Simulation summary

When cubic lanthanum copper oxide LaCu₃O₄ [Pm3̄n, #223] is calculated with MACE-MPA-0 (machine-learned potential), the atomic volume is 12.2 Å3/atom.
We ran r2SCAN on monoclinic cadmium mercury zinc telluride Cd₃Hg₂ZnTe₆ [Cm, #8] (biaxial ε∥ = +1.5%, (001) plane) and found that its atomic volume is 34.8 Å3/atom.
We ran r2SCAN on trigonal Cd₆S₂SeTe₃ [P3m1, #156] (+1% strain applied along the [0001] axis) and found that its atomic volume is 30.9 Å3/atom.
We ran GFN1-xTB (tight binding) on trigonal In₅AlP₅As [P3m1, #156] and found that its atomic volume is 25.8 Å3/atom.
We ran HSE06 on monoclinic sodium lanthanum tantalum oxide NaLa₂TaO₆ [P2₁/c, #14] and found that its atomic volume is 13.9 Å3/atom.
We ran r2SCAN on tetragonal calcium nickel oxide CaNiO [P4₂/mmc, #131] and found that its atomic volume is 14.4 Å3/atom.
We ran MACE-MPA-0 (machine-learned potential) on trigonal ordered Cd₀.₁₂₅Zn₀.₈₇₅O [P3m1, #156] (biaxial ε∥ = +2%, (112̄0) plane) and found that its atomic volume is 13.2 Å3/atom.
When trigonal nickel platinum oxide NiPt₃O₈ [P3̄m1, #164] is calculated with rev-vdW-DF2, the atomic volume is 11.3 Å3/atom.
When tetragonal V₅Ga₄ intermetallic [I4/mmm, #139] (biaxial ε∥ = +0.75%, (001) plane) is calculated with PBEsol, the atomic volume is 14.0 Å3/atom.
When rhombohedral CS₁₄ [R3̄m, #166] (at 1.5 GPa) is calculated with r²SCAN+D3(BJ)-ATM, the atomic volume is 23.4 Å3/atom. In the lab, CS14 (R-3m) at ambient pressure shows a volume of 25.30 Å³/atom (diffraction).
We ran PBEsol on orthorhombic hafnium titanium palladium antimonide HfTi₂Pd₄Sb₄ [Ama2, #40] and found that its atomic volume is 21.2 Å3/atom.
We ran PBEsol on tetragonal Ti₂MnPt₂CuAl₂ [P4̄m2, #115] and found that its atomic volume is 13.8 Å3/atom.
We ran rVV10 on monoclinic C₅FeO₅ [C2/c, #15] (biaxial ε∥ = -1.2%, (100) plane) and found that its atomic volume is 14.9 Å3/atom. As measured, unstrained C5FeO5 (C2/c) has a volume of 16.01 Å³/atom (diffraction).
We ran HISS on trigonal Rh₂Pt₇ intermetallic [P3̄1m, #162] and found that its atomic volume is 14.7 Å3/atom.
We ran LDA on tetragonal barium silver copper antimonide BaAgCuSb₂ [P4/nmm, #129] and found that its atomic volume is 23.8 Å3/atom.
We ran r2SCAN on rhombohedral mercury zinc telluride Hg₃Zn₄Te₇ [R3m, #160] (biaxial ε∥ = -4.5%, (0001) plane) and found that its atomic volume is 29.6 Å3/atom.